Simulation summary

PBE+D3 gives LiH in Fm-3m an elastic constant C33 of 106 GPa, an elastic constant C44 of 53.7 GPa and an elastic constant C66 of 53.7 GPa. In experiments on LiH (Fm-3m), the C44 is 45.01 GPa (single crystal, 298 K, natural Li isotopes, adiabatic).

DFT (r2SCAN) predicts that lithium hexafluorozirconate (Li2ZrF6) in #162 has a lattice constant a of 4.951 Å and a lattice constant c of 4.642 Å. As measured, it has a = 4.97, c = 4.66 Å.

HSEsol predicts that TlAgSe2 in #162 has a calculated band gap of 0.00 eV. In the lab, TlAgSe2 (phase not stated) shows a band gap of 0.7 eV.

B3LYP predicts that C15 ZrCr2 in Fd-3m (remark: in its own antiferromagnetic order) has a magnetic moment of 0.00 μB/atom.

revTPSS gives CsMnBr3 in P63/mmc (remark: in its own antiferromagnetic order) a magnetic moment of 0.00 μB/atom.

r²SCAN with spin-orbit coupling gives stibnite Sb2S3 in Pnma (on the r2SCAN+rVV10 structure) a calculated band gap of 1.43 eV. Experiment gives Sb2S3 (Pnma) a band gap of 1.7 eV (orthorhombic, 300 K).

revPBE+D3 predicts that AlTi4N3 MAX phase has a volume of 10.8 Å³/atom. When it is measured, the volume is 11.33 Å³/atom (diffraction).

PBE0 predicts that EuIn2As2 in #194 has a Debye temperature of 251 K.

vdW-DF-cx, Reuss's bound, as under hydrostatic pressure predicts that spherocobaltite (cobalt carbonate) has a bulk modulus of 126 GPa. In experiments on it, the bulk modulus is 125 GPa.

r²SCAN+D4 predicts that α-beryllium hydride has an isotropic shear modulus of 27.2 GPa, an isotropic Young's modulus of 61.9 GPa, an isotropic Poisson's ratio of 0.136, an elastic constant C11 of 53.5 GPa, an elastic constant C12 of 2.7 GPa and an elastic constant C13 of 3.5 GPa.

SCAN predicts that yttrium orthovanadate (YVO4) in #141 has a volume of 13.2 Å³/atom. Measurements on it find a volume of 13.28 Å³/atom (diffraction).

DFT (r2SCAN) gives rock-salt sodium fluoride in #225 a lattice constant a of 4.578 Å. Experiment gives it a = 4.624 Å (rock salt).

r²SCANh gives AlB2-type ScB2 in P6/mmm a formation energy of -0.91 eV/atom. As measured, it has a formation enthalpy of -307 kJ/mol, or -1.061 eV/atom (AlB2 type, solution calorimetry).

r²SCANh gives Heusler Co2TiSn in Fm-3m a magnetic moment of 0.50 μB/atom. When Co2TiSn (Fm-3m) is measured, the saturation moment per atom is 0.472 μB (Heusler, L2_1).

RPBE gives ZrTe3O8 in Ia-3 an electronic permittivity of 4.32.

r²SCAN+rVV10 predicts that zinc-blende CdSe in F-43m has a volume of 28.4 Å³/atom. In the lab, CdSe (P63mc) shows a volume of 28.05 Å³/atom (diffraction).